Calculated properties

TbInO3 (P63cm) / B3LYP / unit-cell edge length a 6.372 angstrom / c-axis lattice parameter 12.371 angstrom [measured: a = 6.309, c = 12.307 Å (273 K, diffraction)]
gamma-TiAl (P4/mmm) / r2SCAN+rVV10 / cohesion energy 4.77 eV atom⁻¹ [measured: TiAl (L1_0, P4/mmm): cohesive energy = 4.51 eV per atom]
powellite (CaMoO₄), r²SCAN-relaxed geometry / PBE0 / calculated direct band gap 5.66 eV [measured: band gap = 4.5 eV (tetragonal scheelite, single crystal, optical absorption)]
rock-salt ThC (Fm-3m) / PBE0 / heat of formation -0.4 eV atom⁻¹ [measured: formation enthalpy = -125.6 kJ/mol, or -0.6509 eV/atom (298 K)]
CeB₄ (#127) / HSEsol / local spin moment on Ce 0.87 μB
spinel CuV₂S₄ / SCAN / net magnetic moment μ 0.4 μ_B/atom
rhombohedral BiFeO3 (R3c) / DFT (r2SCAN) / calculated band-gap energy 1.9 eV
wolframite-type MgWO₄ / RPBE / optical dielectric constant 4.24